First-principles data

Task: estimate the r²SCAN result for tetragonal RbEuMo2O8 [P4/nnc].
Answer: calculated VBM–CBM gap 0.58 eV

Q: What does HSE give for Sr2CrOsO6 [R-3]?
A: The calculated VBM–CBM gap is 2.23 eV.

Q: What does HSE give for W3Te4Se2 [P-6m2]?
A: The calculated VBM–CBM gap is 0.71 eV.

Task: estimate the r²SCAN+rVV10 result for monoclinic C18H10F8N2O2 [C2/c].
Answer: calculated VBM–CBM gap 4.17 eV

Q: What does HSE give for monoclinic NaCr5Se8 [C2/m]?
A: The calculated VBM–CBM gap is 0.80 eV.

Q: What does HSE give for double perovskite Ba2ScTaO6 [Fm-3m]?
A: The calculated VBM–CBM gap is 4.68 eV.
In experiments on Ba2ScTaO6 (Fm-3m), the band gap is 4.66 eV (powder, diffuse reflectance).

Task: estimate the r²SCAN result for trigonal MgHfTeO6 [P-31c].
Answer: calculated VBM–CBM gap 3.60 eV

Task: estimate the r²SCAN result for monoclinic Pt2O2F3 [C2/c].
Answer: calculated VBM–CBM gap 0.00 eV